DFT results

## YScIn2N4 in P4mm
PET-OMat-S (machine-learned potential) results
B_0: 164 GPa

## ZrWC2 in P-6m2
PET-OMat-S (machine-learned potential) results
B_0: 267 GPa

## rocksalt ScP in Fm-3m
PET-OMat-S (machine-learned potential) results
B_0: 91 GPa

## cubic BaSnO3, pressurized to 10 GPa
PET-OMAD-S (machine-learned potential) results
B_0: 192 GPa
expt.: BaSnO3 (cubic, Pm-3m) at ambient pressure: bulk modulus 146 GPa (ceramic)

## ZnGeN2 in R-3m, biaxial ε_∥ = -2.4%, (0001) plane
GGA-PBEsol results
B_0: 256 GPa

## HfTiC2 in P4/mmm
GGA-PBEsol results
B_0: 252 GPa

## SnGeO4 in I-4m2
GGA-PBEsol results
B_0: 164 GPa

## AlGa3Sb4 in P-43m
PET-OMAD-S (machine-learned potential) results
B_0: 48 GPa

## AlGa2P2As in I-4m2
PET-OMAD-S (machine-learned potential) results
B_0: 75 GPa

## RbLiS in P4/nmm
PET-OMAD-S (machine-learned potential) results
B_0: 26 GPa

## LuS in Fm-3m, on the lattice of LaS
GGA-PBE results
B_0: 16 GPa

## sphalerite (ZnS)
Stillinger-Weber (force field) results
B_0: 79 GPa
expt.: bulk modulus 76 GPa (zincblende)

## Mg4AgPd3Sb4 in P-43m
PET-OMAD-S (machine-learned potential) results
B_0: 78 GPa

## Ge3C in P-4m2
revPBE results
B_0: 81 GPa

## spinel CdAl2O4 in Fd-3m
PET-OMat-S (machine-learned potential) results
B_0: 179 GPa

## zinc-blende ZnSe in F-43m, +1.5% biaxial strain in the (001) plane
GGA-PBEsol results
B_0: 62 GPa
expt.: unstrained ZnSe (F-43m): bulk modulus 62.5 GPa

## bcc Ba
GGA-PBE results
B_0: 9 GPa
expt.: bulk modulus 9.4 GPa (experimental value quoted from the phonon study of Mizuki et al. 1985)

## TiSiRu2 in P4/mmm
PET-OMAD-S (machine-learned potential) results
B_0: 243 GPa

## CaCu2Si2 in I4/mmm
GGA-PBEsol results
B_0: 102 GPa
expt.: bulk modulus 93 GPa

## ZrTaC2 in P4/mmm
r²SCAN results
B_0: 283 GPa

## LiH in Fm-3m
PET-OMAD-S (machine-learned potential) results
B_0: 37 GPa
expt.: bulk modulus 31.67 GPa (single crystal, 298 K, natural Li isotopes, adiabatic)

## Mg4Ag3Au in Im-3m
GGA-PBE results
B_0: 69 GPa

## In3Sn in I4/mmm
PET-OMat-S (machine-learned potential) results
B_0: 38 GPa

## Au in Fm-3m
GGA-PBEsol results
B_0: 175 GPa
expt.: bulk modulus 171 GPa